We ran GGA-PBE on NaBaUTe3 (space group C2/m) and found that its net magnetization is 0.00 μB/atom.
We ran r²SCAN on HRbTe2V2 (space group P4/mmm) and found that its crystal density is 5.15 g/cm^3, its E_compound − E_competing phases is -65 meV/atom and its cohesive energy Ec is 3.58 eV atom⁻¹.
We ran r²SCAN on H3Mo4 (space group P3m1) and found that its volume per atom is 9.7 Å³/atom.
We ran GGA-PBE on Gd3Zr2B10 (space group P6/mmm) and found that its formation energy is -0.70 eV atom⁻¹.
We ran r²SCAN on Al2Si2Y (space group P-3m1) and found that its volume per atom is 20.0 Å³/atom. When it is measured, the volume is 20.06 Å³/atom (diffraction).
We ran r²SCAN on CSTi2 MAX phase and found that its G is 141 GPa and its Young's modulus is 338 GPa. When it is measured, the shear modulus is 129 GPa (polycrystal, sound velocity) and the Young's modulus is 316 GPa (polycrystal).
We ran r²SCAN on Ba2MnO6Sn (space group R-3m) and found that its volume per atom is 13.8 Å³/atom.
When Al5Cu2Mn9 (space group I4/mmm) is calculated with r²SCAN, the crystal density is 5.69 g/cm^3, the cohesive energy Ec is 3.65 eV atom⁻¹ and the N(EF) is 0.53 per eV per atom.